compound; space group; system; theory; remark; result; observed
ZnO; F-43m; (110) surface, 8.1 Å film; HSE06@PBE; -; ionisation energy 7.48 eV; ZnO (P63mc): ionisation energy 7.7 eV (hole-blocking layer, quoted as HOMO level)
Fe-Co-Ni compound Fe2CoNi; P4/mmm; (110)-oriented surface, 8.1 Å film; DFT-PBEsol; -; "density of states within about 0.2 eV of the Fermi energy 0.769 states/eV per atom; spin polarization near the Fermi level -64.47 %; maximum site-projected spin moment 2.891 Bohr magnetons"; -
wurtzite GaN; P63mc; (10-10) surface, 11.2 Å film; DFT (LDA); -; ionisation energy 6.04 eV; "GaN (P63mc): ionisation energy 7.5 eV (p-type; sum of electron affinity and band gap)"
Ga2NP(11-20) slab; R3m; 5.3 Å film; PET-OMat-S (machine-learned potential); -; γ_surf 0.66 J m⁻²; -
hexagonal diamond Si; P63/mmc; neutral Si vacancy, 48-atom cell; DFT-PBEsol; -; "mean outward relaxation of the nearest neighbours around the defect -0.376 Å; largest displacement magnitude among host-lattice atoms 0.409 Å"; -
Cd2STe; P3m1; -; Stillinger-Weber (force field); -; V/N 29.1 Å^3/atom; -
zinc indium gallium oxide (ZnInGaO4); R3m; V_Ga^0, 28-atom cell; DFT-PBEsol; -; "calculated widest DOS gap near the Fermi level EF 1.377 eV; calculated E_gap (HOMO-LUMO) 0.000 eV"; undoped ZnInGaO4 (R-3m): band gap 3.27 eV (powder, optical gap)
orthorhombic GeS; -; free-standing 2D crystal, 3 layers; HSE06@PBE; -; calculated lowest direct band-gap energy E_dir 2.002 eV; bulk GeS (Pnma): smallest direct gap 1.59 eV (single crystal, 295 K, photoreflectance)
W2Mo2S5Se3; P3m1; -; r2SCAN+rVV10; -; "unit-cell edge length a 3.219 Å; unit cell dimension c 25.44 Å"; -
magnesium zinc fluoride (MgZnF4); I41md; -; PBE+D3(BJ); doubtful: it includes the strain energy of another functional's geometry; energy of mixing ΔE_mix (reference states: ZnF2 and MgF2, both in space group P42/mnm) 2.299 meV per atom; -
ScHfCo2; Fm-3m; (110) surface, 8.9 Å film; PET-OMat-S (machine-learned potential); -; γ_surf 1.59 J m⁻²; -
YSc7In4N12; I4mm; -; r2SCAN+rVV10; -; electron effective mass 0.29 m0; -